DFT results

formula & space group & case & method & remark & result & lab value \\
\hline
MgGeZn2O4 & P3m1 & - & LDA & - & mean atomic volume 12 A^3/atom & - \\
Ga5AlAs6 & P-4m2 & at 6 gigapascals & MS2 & - & hole effective mass (harmonic mean over directions) 0.180 m₀ & - \\
CrMnO4 & Cmmm & at 5 gigapascals & r²SCAN & - & calculated energy gap 0.0 eV & - \\
Mg5S4Te & R3m & - & PET-OMAD-S+D3(BJ) (machine-learned potential) & - & VRH shear modulus G 15.26 GPa; VRH Young's modulus 41.83 GPa; elastic stiffness coefficient c11 79.38 GPa; elastic stiffness coefficient c12 44.52 GPa; elastic stiffness coefficient c13 37.80 GPa; elastic stiffness coefficient c33 84.18 GPa & - \\
Ag3In3N2Bi2 & P4mm & - & PBEsol & - & mean atomic volume 21 A^3/atom & - \\
TiVCo2Si2 & Pmn2_1 & under biaxial strain of +0.75% in the (001) plane & PET-MAD-S 1.6 (machine-learned potential) & - & mean atomic volume 12 A^3/atom & - \\
α-LiAlO2 & R-3m & +2.4% biaxial strain parallel to (0001), zero out-of-plane strain & PBEsol & without LO-TO splitting & highest optical phonon frequency at Γ 684 1/cm & - \\
K2ClBr & Cm & - & PBEsol & - & mean atomic volume 33 A^3/atom & - \\
Li2TaO2 & C2/m & - & PBEsol & - & E_form -1.7 eV atom⁻¹ & - \\
anatase-type ZrO2 & - & under biaxial strain of -1% in the (110) plane & PET-MAD-S 1.6+D3(BJ) (machine-learned potential) & - & strain energy 1.365 meV per atom; ⟨σ∥⟩ (tension positive) -1.550 GPa & - \\
KNbO3 & Pm-3m & +1.2% strain applied along the [111] axis & LDA & without LO-TO splitting & highest optical phonon frequency at Γ 532 1/cm & unstrained KNbO3 (cubic, Pm-3m): highest zone-centre phonon = 815 cm⁻¹ (1180 K, LO3 mode, IR reflectance) \\
Pt3Zn3Ge2 & Pm & -1.6% biaxial strain in the (001) plane & PBEsol & - & mean atomic volume 16 A^3/atom & - \\
YSc3Ga3N7 & I4mm & same cell size and shape as YSc3In3N7 & PBE & doubtful: a control may not isolate what it is meant to, or may not be quite as described & average electron effective mass 0.27 m₀ & - \\
HfF2I2 & Cmmm & -0.8% uniaxial strain along [100] & HSE06@PBE & - & calculated energy gap 2.7 eV & - \\
Nb2CSi & R-3m & - & RPBE & doubtful: it includes the strain energy of another functional's geometry & E_form -0.4 eV atom⁻¹ & - \\
PbCdH4 & P4/mmm & - & LDA & - & mean atomic volume 12 A^3/atom & - \\
CaCoNiP2 & I-4m2 & - & r²SCAN & - & magnetic moment 0.3 Bohr magnetons per atom & - \\
hexagonal CdTe & P6_3mc & - & PBE & without LO-TO splitting & highest optical phonon frequency at Γ 138 1/cm & CdTe (F-43m): highest zone-centre phonon = 141 cm⁻¹ (Raman scattering) \\
Ge2SbNbO6 & Amm2 & - & PBE & doubtful: it includes the strain energy of another functional's geometry & E_form -1.5 eV atom⁻¹ & - \\
Sn3N4 & I-43d & - & PBEsol & - & bulk modulus K 75 GPa & Sn3N4 (γ, spinel, Fd-3m): bulk modulus = 149 GPa (equation of state) \\
In5AlN4P2 & Cm & - & PBE & - & bulk modulus K 94 GPa & - \\
YBiTe3 & R3m & under biaxial strain of +0.8% in the (0001) plane & MACE-MPA-0+D3(BJ) (machine-learned potential) & - & strain energy 0.844 meV per atom; ⟨σ∥⟩ (tension positive) 0.502 GPa & - \\
Cd3TeS2 & Cmc2_1 & +3.6% strain applied along the [100] axis & Stillinger-Weber (force field) & - & mean atomic volume 28 A^3/atom & - \\
MgPb4SSe4 & I4mm & under biaxial strain of +0.8% in the (110) plane & PBE & - & hole effective mass (harmonic mean over directions) 0.264 m₀; strain energy 1.142 meV per atom; ⟨σ∥⟩ (tension positive) 0.820 GPa & - \\